Computed values

Calculations on Pt2NiAl3 [R3m] (+0.5% isotropic strain within the (11-20) plane) with PBEsol yield a lowest optical phonon at the zone centre (negative if imaginary) of 70.84 cm⁻¹.

Calculations on YHfAl [P4/nmm] with PBEsol yield a volume of 24 Å³/atom.

With HSE06, we obtain for MgZnGe2As4 [I-4] a density of 4.670 g/cm³, a mean distance to the nearest neighbour of 2.464 Å, a lattice constant a of 5.819 Å, a lattice constant c of 11.23 Å, a mean distance from Mg to its 4 nearest neighbours of 2.585 Å and a mean distance from Zn to its 4 nearest neighbours of 2.498 Å.

Calculations on ordered Hf0.5Zr1.5Hg [P4mm] with optB88-vdW yield a density of states within about 0.2 eV of the Fermi level of 1.012 states/eV per atom.

Calculations on NaBrF2 [P63/mmc] with DD-RSH-CAM yield a theoretical smallest direct gap of 6.070 eV.

Calculations on Ba3V2O8 [R-3m] (-0.75% uniaxial strain along [1-100]) with PET-OMAD-S (machine-learned potential) yield an energy relative to the unstrained cell of 0.204 meV/atom and a uniaxial stress, positive in tension of -0.554 GPa.

With r²SCAN, we obtain for Ca4AsTe2Cl [I4/mmm] (remark: without LO-TO splitting) a highest zone-center phonon frequency of 214 cm-1.

Calculations on cubic LaH2 with r2SCAN+D4 yield a density of states within about 0.2 eV of the Fermi level of 0.301 states/eV per atom, a mean Fermi velocity of 5.379 10⁵ m/s, a Drude plasma energy (mean over directions) of 4.018 eV and a resistivity times mean free path, ρλ (mean over directions) of 17.12 10⁻¹⁶ Ω m². Measurements on LaH2 (Fm-3m) find a plasma energy of 3.88 eV (film, ellipsometry).

Calculations on TlRbHgTe [F-43m] with B3LYP yield an onset of strong absorption (10 per μm) of 2.244 eV, a reflectance at 589 nm of 35.47 %, a refractive index at 589 nm of 3.939, an extinction coefficient at 589 nm of 0.150, a refractive index at 193 nm of 1.125 and an extinction coefficient at 193 nm of 1.886.

With rev-vdW-DF2, we obtain for Zr3PtGa5 [P-62m] a volume of 18 Å³/atom.

Calculations on Sr2CaGaN3 [P4/mmm] ([110]–[001] shear strain: +1.8%) with PBEsol yield a lowest optical phonon at the zone centre (negative if imaginary) of 61.51 cm⁻¹.

Calculations on LaYPd2 [Pm] with rVV10+U yield a volume of 25 Å³/atom.